According to GAM, the (110) surface of AgCu$_2$Al [P4mm, No. 99] (10.9 Å film) has an E$_{vac}$ − E$_F$ of 4.47 eV.

According to hybrid DFT (HSE06), the (010) surface of HfMoSb4 [Cm] (5.4 Å film) (remark: doubtful: it includes the strain energy of another functional's geometry) has a surface energy of 1.32 J/m².

At the DFT-PBEsol level, the (11-20) surface of Mn3N [P-6m2] (6.4 Å film) (remark: doubtful) shows an E$_{vac}$ − E$_F$ of 4.12 eV.

According to DFT (r2SCAN), Cd3HgTe4 [P3m1] has a calculated bandgap of 0.57 eV. Experimentally, Cd0.75Hg0.25Te (alloy, F-43m) has an optical gap of 1.15 eV (film, electrodeposited as x = 0.72, annealed at 300 C with Hg loss, optical absorption).

According to DFT-PBEsol, the (101) surface of La9Ga4 [I4/m] (9.3 Å film) has a near-Fermi-level density of states (DOS, window half-width ≈ 0.2 eV) of 1.192 states/eV per atom.

According to hybrid DFT (HSE06), RuPtZnAl [F-43m, No. 216] (remark: doubtful: it includes the strain energy of another functional's geometry) has a ΔE$_f$ of -0.79 eV/atom.

At the r2SCAN50 level, a Na$_\text{Mg}$ center in chalcopyrite MgSiP$_2$ [I-42d, No. 122] (1 in 16) (remark: doubtful: the k-mesh, or the interpolation on it, may be too coarse) shows a calculated largest energy gap near the Fermi level of 2.140 eV. In the lab, undoped MgSiP2 (I-42d) shows a band gap of 2.2 eV.

At the HSE12 level, a (100) film of Zr2PtSi2Ge (about 8 Å thick (on the ordered crystal's own axes), with Sn for the outermost Ge) (remark: doubtful: this k-mesh is coarse for a metal) shows an E$_{vac}$ − E$_F$ of 4.18 eV.

At the DFT (r2SCAN) level, a neutral Va$_\text{Sn}$ center in Nb$_5$MoSn$_2$ [P-4m2, No. 115] (32-atom cell, from the pure elements) shows a formation enthalpy of 4.80 eV.

At the DFT-PBEsol level, the (001) surface of RbReO$_4$ [I4$_1$/a, No. 88] (6.5 Å film) shows an electron affinity of 3.09 eV.

At the vdW-DF2 level, GaAl$_3$P$_3$Bi [R3m, No. 160] shows a VRH shear modulus G of 37.78 GPa, an isotropic Young's modulus in the Voigt–Reuss–Hill (VRH) scheme of 92.48 GPa, an elastic stiffness coefficient c$_{11}$ of 110.3 GPa, an elastic stiffness coefficient c$_{12}$ of 30.06 GPa, an elastic stiffness coefficient c$_{13}$ of 25.44 GPa and an elastic stiffness coefficient c$_{33}$ of 120.2 GPa.

At the DFT (r2SCAN) level, the (010) surface of Ta$_3$Mo [P2$_1$/m, No. 11] (9.2 Å film) shows a surface energy of 2.68 J/m².

According to DFT (r2SCAN), RbMoBr$_6$ [R-3m, No. 166] has a magnetic moment per atom of 0.12 Bohr magnetons per atom.

According to AM05, L12 FePd3 [Pm-3m] (remark: doubtful) has an average Fermi velocity of 2.859 10⁵ m/s.

At the SOGGA level, Ba$_3$Pd$_3$Cu [C2/m, No. 12] shows a near-Fermi-level density of states (DOS, window half-width ≈ 0.4 eV) of 0.407 states/eV per atom.

According to hybrid DFT (HSE06), W3Ta3Al2 [Pmm2] has a calculated bandgap of 0.00 eV.

At the DFT-PBEsol level, a neutral Au$_\text{Sn}$ center (site 1 of 3) in Ba$_2$Au$_3$Sn$_4$As [P-4m2, No. 115] (30-atom cell, from the pure elements) (remark: doubtful) shows a formation enthalpy of 0.78 eV.

At the r2SCAN+rVV10 level, Be$_3$HgTe$_4$ [P-43m, No. 215] shows a volume per atom of 25.3 Å^3/atom.

At the DFT-PBEsol level, the (100) surface of ThCuAsO [P4/nmm, No. 129] (7.9 Å film) shows a near-Fermi-level density of states (DOS, window half-width ≈ 0.2 eV) of 0.335 states/eV per atom.

At the DFT (r2SCAN) level, the (100) surface of Mg$_3$Pt$_7$ [C2/m, No. 12] (13.9 Å film) shows a surface energy of 1.52 J/m².

At the DFT-PBEsol level, the (100) surface of ScPd4Au [Cmmm] (8.0 Å film) shows a surface energy of 1.83 J/m².

At the HISS level, CeTiGe [I4/mmm, No. 139] shows a magnetic moment per atom of 1.02 Bohr magnetons per atom.

At the PET-MAD-S 1.6 (machine-learned potential) level, the (11-20) surface of ordered Cd$_{0.2}$Hg$_{0.4}$Zn$_{0.4}$Se [R3m, No. 160] (8.4 Å film) shows a surface energy of 0.27 J/m².

At the DFT (r2SCAN) level, Mg4CuAu2Ge [C2/m] shows a near-Fermi-level density of states (DOS, window half-width ≈ 0.4 eV) of 0.265 states/eV per atom and a ΔH$_{mix}$ relative to Mg$_4$Au$_3$Ge (R-3m) and Mg$_4$Cu$_3$Ge (R-3m) of -6.010 meV atom⁻¹.

According to PBEsol+D3(BJ), the (010) surface of KH$_2$N [P2$_1$2$_1$2, No. 18] (10.5 Å film) has a calculated bandgap of 1.96 eV.

According to HLE17, a neutral Hf vacancy (next to 4 S and 2 Se) in Hf3TaS2Se6 [P2/m] (36-atom cell) (remark: doubtful: the cell, or its vacuum, may be too small for this result) has a near-Fermi-level density of states (DOS, window half-width ≈ 0.4 eV) of 0.174 states/eV per atom.

At the r2SCAN+D3(BJ) level, a sheet of α-MgCl2 [R-3m] (1 layer) shows a ΔE$_f$ of -2.16 eV/atom.

According to DFT-PBEsol, a neutral F$_\text{i}$ center in Cs$_2$OsO$_2$F$_4$ [C2/m, No. 12] (36-atom cell) has a total magnetization of the cell of 1 Bohr magnetons.

At the PBEsol+D3(BJ) level, a Bi$_\text{Sb}$ center (next to 4 Ga) in Ga$_5$AlAs$_4$Sb$_2$ [P3m1, No. 156] (1 in 8) (remark: doubtful: it includes the strain energy of another functional's geometry) shows a substitution energy E$_{sub}$ of 0.53 eV.

According to r2SCAN+SOC, a neutral Va$_\text{La}$ center in La$_2$Ru$_3$RhGe$_4$ [P-4m2, No. 115] (30-atom cell, from the pure elements) (remark: doubtful: it includes the strain energy of another functional's geometry) has a formation enthalpy of 4.74 eV.

According to BLYP, the (100) surface of SnZn$_2$Sb$_2$ [I4cm, No. 108] (4.2 Å film) has a calculated bandgap of 0.00 eV.

At the r2SCAN+D3(BJ) level, a two-dimensional crystal of orthorhombic SiAs$_2$ [Pbam, No. 55] (1 layer) shows a calculated minimum direct band gap of 1.699 eV.